When SrBaPb2S6 [I-42m] (at 3 GPa) is calculated with DFT (PBEsol), the a is 6.774 Å, the lattice parameter c is 11.40 Å, the crystallographic density D<sub>x</sub> is 5.280 g/cc, the average nearest-neighbor distance is 2.566 Å, the shortest Ba nearest-neighbour distance is 3.119 Å and the distance from Ba to its farthest first-shell neighbor is 3.387 Å.
When C15 ZrFe2 [Fd-3m] is calculated with DFT (PBEsol), the a is 6.935 Å, the crystallographic density D<sub>x</sub> is 8.082 g/cc, the average nearest-neighbor distance is 2.593 Å, the shortest Zr nearest-neighbour distance is 2.875 Å and the distance from Zr to its farthest first-shell neighbor is 3.003 Å. As measured, it has a = 7.074 Å and a density of 7614 kg/m³, or 7.614 g/cm³ (C15 Laves, polycrystal, theoretical density from lattice constant, XRD).
When Hf<sub>2</sub>CoPtSi<sub>4</sub> [Pm, monoclinic] (biaxially strained by +4.5% in the (001) plane) is calculated with DFT (LDA), the a is 6.269 Å, the b lattice parameter is 3.101 Å, the lattice parameter c is 6.449 Å, the crystallographic density D<sub>x</sub> is 9.582 g/cc, the average nearest-neighbor distance is 2.448 Å and the shortest Hf nearest-neighbour distance is 2.615 Å.
When Co<sub>3</sub>NiCu<sub>2</sub> [Cm, monoclinic] (uniaxial [010] strain of -1%) is calculated with DFT (PBE), the a is 13.13 Å, the b lattice parameter is 2.479 Å, the lattice parameter c is 4.369 Å, the crystallographic density D<sub>x</sub> is 8.949 g/cc, the average nearest-neighbor distance is 2.440 Å and the shortest Co nearest-neighbour distance is 2.412 Å.
We ran DFT (PBE) on Ni5S8 [C2/m] (+1% biaxial strain in the (001) plane) and found that its a is 10.22 Å, its b lattice parameter is 6.847 Å, its lattice parameter c is 7.653 Å, its crystallographic density D<sub>x</sub> is 4.461 g/cc, its average nearest-neighbor distance is 2.270 Å and its shortest Ni nearest-neighbour distance is 2.217 Å.
When AgSbTi<sub>2</sub>O<sub>6</sub> [R3, rhombohedral] is calculated with DFT (PBE), the a is 5.209 Å, the lattice parameter c is 17.48 Å, the crystallographic density D<sub>x</sub> is 5.109 g/cc and the average nearest-neighbor distance is 1.986 Å.
We ran DFT (PBE) on Mo12Pt2AgAl [P2/m] (-1% biaxial strain in the (010) plane) and found that its a is 7.006 Å, its b lattice parameter is 5.047 Å, its lattice parameter c is 7.015 Å, its crystallographic density D<sub>x</sub> is 11.22 g/cc, its average nearest-neighbor distance is 2.537 Å and its shortest Al nearest-neighbour distance is 2.734 Å.
When In<sub>3</sub>PSb<sub>2</sub> [I4/mmm, tetragonal] is calculated with DFT (r2SCAN), the a is 4.185 Å, the lattice parameter c is 17.75 Å, the crystallographic density D<sub>x</sub> is 6.612 g/cc, the average nearest-neighbor distance is 2.830 Å, the shortest Sb nearest-neighbour distance is 2.974 Å and the distance from Sb to its farthest first-shell neighbor is 3.198 Å.
We ran DFT (LDA) on WAs<sub>2</sub>O<sub>7</sub> [P2<sub>1</sub>/c, monoclinic] and found that its a is 7.150 Å, its b lattice parameter is 7.357 Å, its lattice parameter c is 10.41 Å, its crystallographic density D<sub>x</sub> is 5.446 g/cc, its average nearest-neighbor distance is 1.741 Å and its conventional unit cell angle β is 97.03 deg.
We ran DFT (PBEsol) on ordered Si<sub>0.5</sub>Ge<sub>2.5</sub>N<sub>4</sub> [Pm, monoclinic] (uniaxial [001] strain of -0.75%) and found that its a is 7.979 Å, its b lattice parameter is 3.057 Å, its lattice parameter c is 7.928 Å, its crystallographic density D<sub>x</sub> is 4.970 g/cc, its average nearest-neighbor distance is 1.805 Å and its shortest Ge nearest-neighbour distance is 1.821 Å.
When NiIr<sub>2</sub>Sn<sub>2</sub> [I4<sub>1</sub>/amd, tetragonal] is calculated with DFT (PBE), the a is 3.951 Å and the lattice parameter c is 22.49 Å.
We ran DFT (PBEsol) on ordered Si<sub>0.125</sub>Ge<sub>0.875</sub> [P-43m, cubic] (biaxially strained by +1.6% in the (111) plane) and found that its a is 5.699 Å, its crystallographic density D<sub>x</sub> is 4.816 g/cc, its average nearest-neighbor distance is 2.446 Å, its shortest Ge nearest-neighbour distance is 2.423 Å, its distance from Ge to its farthest first-shell neighbor is 2.483 Å and its perpendicular strain ε<sub>⊥</sub> along the (111) normal is -0.732 %.
When anatase titania (biaxially strained by -0.75% in the (001) plane) is calculated with DFT (PBEsol), the a is 3.744 Å, the lattice parameter c is 9.667 Å, the crystallographic density D<sub>x</sub> is 3.914 g/cc, the average nearest-neighbor distance is 1.920 Å, the shortest O nearest-neighbour distance is 1.920 Å and the distance from O to its farthest first-shell neighbor is 1.992 Å. When unstrained TiO2 (anatase, I41/amd) is measured, a = 3.785, c = 9.514 Å and the density is 3.9 g/cm³ (specific gravity).
When β-iron monoboride [Pnma, orthorhombic] (biaxially strained by -1.6% in the (001) plane) is calculated with DFT (PBEsol), the a is 5.271 Å, the b lattice parameter is 2.892 Å, the lattice parameter c is 4.024 Å, the crystallographic density D<sub>x</sub> is 7.219 g/cc, the average nearest-neighbor distance is 1.937 Å and the shortest B nearest-neighbour distance is 1.778 Å. Experiment gives FeB (Pnma) a = 5.501, b = 2.948, c = 4.06 Å (powder X-ray diffraction, on the paper's own axes). Experiment gives unstrained FeB (Pnma) a density of 6.75 g/cm³.
When Cd3S2Se [P3m1] (+0.75% biaxial strain in the (0001) plane) is calculated with DFT (PBE), the a is 4.281 Å, the lattice parameter c is 20.65 Å, the crystallographic density D<sub>x</sub> is 4.867 g/cc, the average nearest-neighbor distance is 2.592 Å, the shortest Cd nearest-neighbour distance is 2.567 Å and the distance from Cd to its farthest first-shell neighbor is 2.686 Å.
We ran DFT (r2SCAN) on Zn<sub>6</sub>Se<sub>3</sub>TeS<sub>2</sub> [P2, monoclinic] and found that its a is 6.922 Å, its b lattice parameter is 3.921 Å, its lattice parameter c is 9.054 Å, its crystallographic density D<sub>x</sub> is 5.548 g/cc, its average nearest-neighbor distance is 2.443 Å and its conventional unit cell angle β is 90.10 deg.
When Sb<sub>6</sub>C<sub>5</sub>O<sub>5</sub> [Cm, monoclinic] is calculated with DFT (PBEsol), the a is 14.04 Å, the b lattice parameter is 3.461 Å, the lattice parameter c is 10.15 Å, the crystallographic density D<sub>x</sub> is 6.369 g/cc, the average nearest-neighbor distance is 1.996 Å and the conventional unit cell angle β is 113.1 deg.
When ordered Na<sub>0.5</sub>Li<sub>0.5</sub>I<sub>3</sub>O<sub>8</sub> [P-4, tetragonal] (at a pressure of 5 GPa) is calculated with DFT (PBE), the a is 7.667 Å, the lattice parameter c is 5.649 Å, the crystallographic density D<sub>x</sub> is 5.238 g/cc, the average nearest-neighbor distance is 1.898 Å, the shortest Na nearest-neighbour distance is 2.252 Å and the distance from Na to its farthest first-shell neighbor is 2.252 Å.
When ZrCo<sub>6</sub>Ge<sub>6</sub> [P6/mmm, hexagonal] (biaxially strained by +3% in the (0001) plane) is calculated with DFT (PBE), the a is 5.220 Å, the lattice parameter c is 7.656 Å, the crystallographic density D<sub>x</sub> is 8.093 g/cc, the average nearest-neighbor distance is 2.451 Å, the shortest Ge nearest-neighbour distance is 2.434 Å and the distance from Ge to its farthest first-shell neighbor is 2.699 Å. Measurements on unstrained ZrCo6Ge6 (P6/mmm) find a = 5.061, c = 7.808 Å (diffraction) and a density of 8.45 g/cm³.
We ran DFT (PBE) on zirconium(IV) molybdate [C2/c, monoclinic] (biaxially strained by -1.5% in the (010) plane) and found that its a is 11.26 Å, its b lattice parameter is 8.277 Å, its lattice parameter c is 7.443 Å, its crystallographic density D<sub>x</sub> is 4.660 g/cc, its average nearest-neighbor distance is 1.832 Å and its shortest O nearest-neighbour distance is 1.679 Å. Experiment gives ZrMo2O8 (C2/c) a = 11.424, b = 7.93, c = 7.461 Å (single crystal, 293 K, single-crystal X-ray diffraction, on the paper's own axes). Experiment gives unstrained ZrMo2O8 (monoclinic, C2/c) a density of 4.771 g/cm³ (powder, X-ray density, X-ray diffraction).
We ran DFT (PBEsol) on CoNi3O4 [P2/m] (-0.75% uniaxial strain along [100]) and found that its a is 5.042 Å, its b lattice parameter is 2.882 Å, its lattice parameter c is 5.119 Å, its crystallographic density D<sub>x</sub> is 7.063 g/cc, its average nearest-neighbor distance is 2.060 Å and its shortest O nearest-neighbour distance is 2.059 Å.
When caesium-I is calculated with DFT (PBEsol), the a is 6.006 Å, the crystallographic density D<sub>x</sub> is 2.037 g/cc, the average nearest-neighbor distance is 5.201 Å, the shortest Cs nearest-neighbour distance is 5.201 Å and the distance from Cs to its farthest first-shell neighbor is 5.201 Å. In the lab, Cs (Im-3m) shows a = 6.06 Å (bcc) and a density of 1.873 g/cm³ (at STP).
When ordered PbZr<sub>0.5</sub>Ti<sub>0.5</sub>O<sub>3</sub> [Pmm2, orthorhombic] is calculated with DFT (PBE), the a is 4.022 Å, the b lattice parameter is 7.965 Å, the lattice parameter c is 4.501 Å, the crystallographic density D<sub>x</sub> is 7.479 g/cc, the average nearest-neighbor distance is 2.039 Å and the shortest Pb nearest-neighbor distance is 2.483 Å.
We ran DFT (PBE) on ordered HgS<sub>0.25</sub>Se<sub>0.25</sub>Te<sub>0.5</sub> [Pmm2, orthorhombic] and found that its a is 4.123 Å, its b lattice parameter is 6.018 Å, its lattice parameter c is 8.414 Å, its crystallographic density D<sub>x</sub> is 9.295 g/cc and its average nearest-neighbor distance is 2.857 Å.
When ordered Ba<sub>0.5</sub>Sr<sub>0.5</sub>TiO<sub>3</sub> [Pm, monoclinic] (at a pressure of 6 GPa) is calculated with DFT (PBEsol) (remark: doubtful: the cell may not be fully relaxed), the a is 3.898 Å, the b lattice parameter is 3.896 Å, the lattice parameter c is 7.789 Å, the average nearest-neighbor distance is 2.076 Å, the shortest Sr nearest-neighbour distance is 2.673 Å and the distance from Sr to its farthest first-shell neighbor is 2.783 Å.
When PrBiTe<sub>2</sub>Cl<sub>2</sub> [P4mm, tetragonal] (uniaxial [110] strain of +0.5%) is calculated with PBE+D3(BJ), the a is 4.473 Å, the lattice parameter c is 8.231 Å, the crystallographic density D<sub>x</sub> is 6.817 g/cc, the average nearest-neighbor distance is 2.921 Å, the shortest Bi nearest-neighbour distance is 2.942 Å and the distance from Bi to its farthest first-shell neighbor is 3.306 Å.
We ran DFT (LDA) on TiMo<sub>3</sub>N<sub>4</sub> [P-3m1, trigonal] (biaxially strained by -2% in the (0001) plane) and found that its a is 2.755 Å, its lattice parameter c is 11.21 Å, its crystallographic density D<sub>x</sub> is 8.829 g/cc, its average nearest-neighbor distance is 2.107 Å, its shortest Ti nearest-neighbour distance is 2.128 Å and its distance from Ti to its farthest first-shell neighbor is 2.128 Å.
When HfNb<sub>2</sub>Mo<sub>3</sub>N<sub>6</sub> [P3m1, trigonal] is calculated with DFT (r2SCAN), the a is 2.911 Å, the lattice parameter c is 17.27 Å, the crystallographic density D<sub>x</sub> is 9.645 g/cc, the average nearest-neighbor distance is 2.203 Å, the shortest Mo nearest-neighbour distance is 2.187 Å and the distance from Mo to its farthest first-shell neighbor is 2.201 Å.
We ran DFT (PBEsol) on AuErNi₄ [F4̄3m] and found that its a is 6.847 Å, its crystallographic density D<sub>x</sub> is 12.40 g/cc and its average nearest-neighbor distance is 2.554 Å. In the lab, it shows a = 7.011 Å (MgSnCu4 type, X-ray diffraction).
We ran r²SCAN+D3(BJ) on TaWS2Se2 [P3m1] (+2.4% biaxial strain in the (0001) plane) and found that its a is 3.389 Å, its lattice parameter c is 12.53 Å, its crystallographic density D<sub>x</sub> is 7.817 g/cc, its average nearest-neighbor distance is 2.497 Å, its shortest W nearest-neighbour distance is 2.448 Å and its distance from W to its farthest first-shell neighbor is 2.559 Å.
We ran PBE+D3(BJ) on MoReTe<sub>4</sub> [P-6m2, hexagonal] and found that its a is 3.536 Å, its lattice parameter c is 13.41 Å, its crystallographic density D<sub>x</sub> is 9.062 g/cc and its average nearest-neighbor distance is 2.706 Å.
We ran DFT (PBE) on ordered NiGe<sub>0.5</sub>Si<sub>0.5</sub> [Pmn2<sub>1</sub>, orthorhombic] (uniaxial [100] strain of -1.2%) and found that its a is 3.361 Å, its b lattice parameter is 5.365 Å, its lattice parameter c is 5.746 Å, its crystallographic density D<sub>x</sub> is 6.991 g/cc, its average nearest-neighbor distance is 2.323 Å and its shortest Ni nearest-neighbour distance is 2.279 Å.